formula & space group & case & experiment & theory & resistivity at 300 K [μΩ cm] \\
\hline
NbZr3Si4 & Pm, #6 & - & - & PBEsol & 31 \\
Ir7Sn & Fm-3m & - & - & r2SCAN & 11 \\
SnAu6Sb & Fm-3m, #225 & - & - & PBEsol & 24 \\
NbHfTi2C4 & P4mm, #99 & in the unit cell of Ti2TaNbC4 & - & r2SCAN & 18 \\
VTa2CN2 & Pm, #6 & - & - & PBEsol & 28 \\
GaY2Si2 & P4/mbm, #127 & - & - & r2SCAN & 32 \\
Rh2SrGeP & I4mm, #107 & - & - & PBEsol & 29 \\
Nb4InAlC2 & P-6m2 & - & - & r2SCAN & 24 \\
LuPd2Sn & Fm-3m & on the lattice of ScPd2Sn & unstrained LuPd2Sn (Fm-3m): resistivity 64.4 μΩ cm (polycrystal, 300 K, ac van der Pauw four-probe) & r2SCAN & 34 \\
WTaAl10 & P312 & - & - & r2SCAN & 16 \\
CrB-type calcium monosilicide & - & uniaxial ε_[100] = -3%, ε⊥ = 0 & unstrained CaSi (CrB type, Cmcm): resistivity 61.8 μΩ cm (300 K, four-point van der Pauw) & r2SCAN & 30 \\
hexagonal niobium disilicide & - & - & resistivity 50 μΩ cm & PBEsol & 32 \\
RuMo & P-6m2, #187 & - & - & PBEsol & 16 \\
Mo2ZrTaP4 & Pmm2, #25 & in the unit cell of TaNbMo2P4 & - & PBEsol & 28 \\
PtCuWV & Pmmm, #47 & - & - & r2SCAN & 37 \\
Ru2W3Ta2 & R-3m, #166 & - & - & PBEsol & 67 \\
WTi2HfN4 & Pmm2, #25 & - & - & r2SCAN & 54 \\
caesium & R-3m, #166 & - & Cs (Im-3m): resistivity 20 μΩ cm (DC) & PBEsol & 24 \\
Al5CuY & P4/mmm, #123 & - & - & r2SCAN & 13 \\
MoW & C2/m, #12 & - & - & PBEsol & 5 \\
BaAg2Al3 & P6/mmm & - & - & PBEsol & 17 \\
Ca2NiAuN & P4/mmm & - & - & r2SCAN & 16 \\
Zr6CN5 & R32, #155 & in the unit cell of Nb6CN5 & - & PBEsol & 37 \\
NiCoB2 & Amm2, #38 & at a pressure of 8 GPa & - & PBEsol & 14 \\